Computed values

1. ScInCS (P2/m, no. 10), ε_[001] = +1%, uniaxial: PET-MAD-S 1.6 (machine-learned potential) volume 16.1 A^3/atom
2. C₁₄H₁₄N₄O₆ (P-1, no. 2): HSE06+D3 calculated band gap Eg 3.57 eV
3. cobalt(II) titanate (Pnma, no. 62): PBEsol+DMFT largest lasting magnetic moment of any d shell in the paramagnetic regime 2.863 μB, maximum short-time (τ = 0) d-shell moment 2.889 μB
4. Ge₃SSe₅ (P31m, no. 157): vdW-DF2 volume 25.6 A^3/atom
5. Hg₄SSe₃ (Pmm2, no. 25): PET-OMat-S+D3(BJ) (machine-learned potential) wavenumber of the lowest-lying optical phonon at the Brillouin zone centre (negative if imaginary) 16.00 cm-1
6. IrGe (Pnma, no. 62): DFT-LDA volume 15.1 A^3/atom [expt.: volume 15.37 Å³/atom (diffraction)]
7. Rh₇Cd (Fm-3m, no. 225): hybrid DFT (HSE06) electronic density of states near the Fermi level (within about 0.2 eV) 0.584 states/eV per atom
8. Cd₂WVN₄ (P-6m2, no. 187): r2SCAN+SOC calculated band gap Eg 0.00 eV
9. Zr₄GaB (P4/mcc, no. 124), pressure: 10 GPa: optPBE-vdW electronic density of states near the Fermi level (within about 0.4 eV) 0.999 states/eV per atom
10. AgBGeS4 (I-4): PBEsol+D3(BJ) formation energy from the elements -0.42 eV atom⁻¹
11. HfZr₃S₈ (C2/m, no. 12): HSE06@PBE calculated band gap Eg 1.86 eV
12. Ba₂IrAl (R3m, no. 160): r2SCAN+rVV10 (remark: doubtful: it includes the strain energy of another functional's geometry) formation energy from the elements -0.39 eV atom⁻¹
13. MgCdSeTe (R3m, no. 160), -1% isotropic strain within the (10-10) plane: hybrid DFT (HSE06) calculated smallest valence-to-conduction band gap at the same k-point 1.805 eV, strain energy per atom 1.406 meV atom⁻¹, mean biaxial stress (tension positive) -0.671 GPa
14. CoAgAl₅ (R3m, no. 160), using the CoCuAl₅ cell parameters: DFT (PBEsol) electronic density of states near the Fermi level (within about 0.2 eV) 0.435 states/eV per atom, DOS spin polarization near EF -12.76 %, largest atomic spin magnetic moment 0.474 μB
15. NaSr₂Ca₂B₃N₆ (Fmmm, no. 69): DFT (PBEsol) volume 14.0 A^3/atom
16. Ni₂PbGa₂ (P6₃/mmc, no. 194): hybrid DFT (HSE06) volume 16.5 A^3/atom